Calculated properties

compound & space group & system & theory & remark & result & measured \\
\hline
Fe3Co2Pt & P2/m, no. 10 & (001) plane strained biaxially by +0.75% & PBE & - & magnetic moment 1.98 Bohr magnetons per atom & - \\
HfTaMoC3 & P-3m1 & P-3m1 order with 33% unlike pairs & r²SCAN & - & density of states N(E) averaged over approximately EF ± 0.4 eV 0.320 states/eV per atom; energy relative to the P3m1 ordering -8.869 meV/atom & - \\
ScGaAl2N4 & P2/m, no. 10 & - & mBJ & - & electron effective mass 0.61 m₀ & - \\
NaYAsBr & R3m & at 6 GPa & BLYP & - & volume per atom 25.0 Å^3/atom & - \\
orthorhombic PdSn & - & (100) plane strained biaxially by -2% & LAK & - & density of states N(E) averaged over approximately EF ± 0.2 eV 0.225 states/eV per atom & - \\
TiTaNbSi6 & P2, no. 3 & - & r²SCAN & - & volume per atom 14.3 Å^3/atom & - \\
C11b MoSi2 & - & - & PBE & without LO-TO splitting & highest phonon wavenumber at q = 0 (without LO–TO splitting) 422 1/cm & highest zone-centre phonon 440 cm⁻¹ (Raman scattering) \\
Mg3Zr2O7 & Cmc21 & - & r²SCAN & doubtful & directionally averaged hole effective mass (harmonic mean) 2.691 m₀ & - \\
Si5C3 & Pm, no. 6 & P = 6 GPa & r²SCAN & - & density of states N(E) averaged over approximately EF ± 0.2 eV 0.223 states/eV per atom & - \\
Zr3Si3N8 & R-3m, no. 166 & cell parameters taken from Ge3Si3N8 & PBE & - & electron effective mass 0.44 m₀ & - \\
Pb2TiSnO6 & Pmm2 & on the lattice of Pb2ZrSnO6 & r²SCAN & - & average nearest-neighbour interatomic distance 2.070 Å; avg. NN distance at the Ti site (6 neighbors) 2.053 Å & - \\
GeGa2Te4 & I-4m2 & - & PBEsol & - & density of states N(E) averaged over approximately EF ± 0.2 eV 0.530 states/eV per atom & - \\
FeB & Pnma, no. 62 & spin-polarized, FM & PW91 & - & magnetic moment 0.56 Bohr magnetons per atom & FeB (Pnma): saturation moment per atom 0.56 μB (extrapolated to 0 K) \\
SrMgH4 & Cmc21, no. 36 & P = 6 GPa & HSE06@PBE & - & theoretical band gap 3.41 eV & - \\
Mg5Zn2O7 & C2/m, no. 12 & - & PBE+D3(BJ) & doubtful: the cell isn't fully relaxed & volume per atom 9.7 Å^3/atom & - \\
ordered Sn0.5Ge0.25Si0.25 & Pmm2, no. 25 & (100) plane strained biaxially by +0.75% & PET-OMAD-S (machine-learned potential) & - & volume per atom 27.8 Å^3/atom & - \\